First-principles data

PBE+D3 gives zinc oxide (uniaxial strain ε = -0.75% along [11-20]) a theoretical band gap of 0.94 eV. Experiment gives unstrained ZnO (P63mc) a band gap of 3.2 eV (300 K).
HSE06@PBE predicts that a free-standing 2D crystal of SSeZr (with the lattice vectors of PtSSe) has a theoretical band gap of 1.20 eV.
PBEsol gives Sn2SiGe3 in P3m1 (+1.5% biaxial strain in the (0001) plane, other dimensions held) a theoretical band gap of 0.00 eV.
PBE predicts that NaRbAu2 in Fm-3m has a theoretical band gap of 0.00 eV.
LDA gives trigonal ordered Sn1.5Si0.5C in No. 156 (+2.4% (0001) biaxial strain) a theoretical band gap of 0.00 eV.
GLLB-SC predicts that monoclinic ordered Ge0.25Si0.75 in No. 8 has a theoretical band gap of 0.96 eV.
LDA predicts that TaNbRu6 in P4/mmm (+1.5% uniaxial strain along [100], other dimensions held) has a theoretical band gap of 0.00 eV.
PBE gives monoclinic Pt3SSe4Te in No. 8 a theoretical band gap of 0.00 eV.
HSE06@PBE predicts that wurtzite magnesium oxide (+2% (10-10) biaxial strain) has a theoretical band gap of 4.93 eV. When unstrained MgO (NaCl type, Fm-3m) is measured, the band gap is 8.0 eV.
PBE gives monoclinic ordered Mg0.25Zn0.75O in No. 9 a theoretical band gap of 1.29 eV. In the lab, Mg0.25Zn0.75O (alloy, wurtzite, P63mc) shows a band gap of 3.8 eV (film, 300 K, optical absorption).
r²SCAN predicts that Hf5TiN6 in C2/m has a theoretical band gap of 0.00 eV.
PBE gives ScNbO4 in Pmn21 (-2% uniaxial strain along [001]) a theoretical band gap of 2.47 eV. As measured, ScNbO4 (P2/c) has an optical gap of 4.8 eV (from a fit with excitons, not a Tauc plot, at room temperature, by diffuse reflectance, on a powder).